Calculated properties

orthorhombic CuTiZr [Imma]
functional: PET-OMAD-S (machine-learned potential)
mean atomic volume: 16.6 Å³/atom

monoclinic InTlCs₂I₄ [P2/m]
functional: DFT (LDA)
mean atomic volume: 44.6 Å³/atom

hexagonal Al₃Ga₂AgMg₃ [P-62m]
functional: vdW-DF3-opt1
mean atomic volume: 18.2 Å³/atom

tetragonal Cu₂RhMo [P4/mmm]
functional: DFT-PBEsol
mean atomic volume: 13.0 Å³/atom

L12 PtMn₃, uniaxial [110] strain of -1.2%
functional: PET-OMat-S (machine-learned potential)
mean atomic volume: 13.0 Å³/atom
lab value: unstrained PtMn3 (Pm-3m): volume 14.08 Å³/atom (diffraction)

tetragonal RhSrGe₃ [I4mm], 5 GPa
functional: DFT (LDA)
mean atomic volume: 18.4 Å³/atom

rhombohedral ordered Cd₀.₇₅Zn₀.₂₅S₀.₂₅Te₀.₇₅ [R3m]
functional: MACE-MPA-0 (machine-learned potential)
mean atomic volume: 32.3 Å³/atom

hexagonal ZrBaO₃ [P6₃/mmc]
functional: r²SCAN+rVV10
mean atomic volume: 15.3 Å³/atom
lab value: ZrBaO3 (Pm-3m): volume 14.73 Å³/atom (diffraction)

orthorhombic BaGeF₄ [Amm2]
functional: DFT-r2SCAN
mean atomic volume: 18.1 Å³/atom

orthorhombic ordered HfSn₀.₅Si₀.₅O₄ [Cmm2]
functional: PET-OMat-S (machine-learned potential)
mean atomic volume: 11.4 Å³/atom

rock-salt TiN [Fm-3m], (111) plane strained biaxially by -1.2%
functional: MEAM (force field)
mean atomic volume: 9.4 Å³/atom
lab value: unstrained TiN (Fm-3m): volume 9.49 Å³/atom (diffraction)

hexagonal TaB₂, (10-10) plane strained biaxially by +1.2%
functional: DFT-r2SCAN
mean atomic volume: 9.3 Å³/atom
lab value: unstrained TaB2 (P6/mmm): volume 8.93 Å³/atom (diffraction)